First-principles data

* monoclinic Ti6N5 (titanium nitride) (#12): DFT-PBEsol formation energy per atom -1.85 eV atom⁻¹
* monoclinic ordered TiGe0.25Si0.75(100) (#11): DFT-r2SCAN work function 3.94 eV
* RhIrCu2 (P4mm), (103) surface: DFT-r2SCAN surface energy σ 2.09 J/m²
* tetragonal HfMoN (hafnium molybdenum nitride) (#129): DFT-HSE06 computed band gap Eg 0.00 eV
* BaGa2Te4 (P422): r2SCAN+rVV10 modulus of elasticity in shear 16 GPa, tensile modulus 39 GPa
* trigonal CsTh2Sb3 (cesium thorium antimonide) (#164): r2SCAN+rVV10 V/N 38.6 Å3/atom
* orthorhombic B1 In1 O4 Zn1 (#62): a hybrid's calculation of manganese's light (HSE06 ΔSCF on r2SCAN+U's structure, scaled to measurement) Mn²⁺ emission energy 1.79 eV
* tetragonal CsPd5SnTe2 (cesium palladium tin telluride) (#123): r2SCAN+rVV10 Wulff-averaged surface energy 0.67 J/m², area fraction of the dominant facet family in the Wulff shape 45 %, particle flatness (Wulff model) 2.01, particle elongation (Gibbs–Wulff construction) 1, sphericity Ψ of the equilibrium particle shape 0.85, E_form (5 nm NP) -0.490 eV atom⁻¹
* orthorhombic Re-Os-Cu compound Re4Os11Cu (#38), spin-paired calculation: DFT-r2SCAN formation energy per atom 0.00 eV atom⁻¹
* monoclinic Nb2 Si1 Te4 (#14): DFT-r2SCAN total magnetic moment per atom 0.00 μ_B/atom
* MgMoN2 (P63/mmc), (10-10) surface: DFT-r2SCAN surface energy σ 2.64 J/m²
* tetragonal ordered K0.5Na0.5SrIr3Si3 (#99): r2SCAN+rVV10 bulk elastic modulus 72 GPa